| Compound | Symmetry | System | Theory | Calculated band gap [eV] | measured |
|---|---|---|---|---|---|
| diamond cubic silicon | - | - | DFT-r2SCAN | 0.78 | band gap 1.12 eV (diamond cubic, 300 K, absorptance spectroscopy with Tauc analysis) |
| AlYN2 | P3m1 | -2% biaxial strain in the (0001) plane | GW (G0W0@PBEsol) | 2.67 | - |
| elpasolite Cs2NaYBr6 | Fm-3m | - | TASK | 5.76 | - |
| marcasite-type ruthenium diarsenide | - | - | GLLB-SC | 0.61 | band gap 0.69 eV (powder, temperature-dependent resistivity) |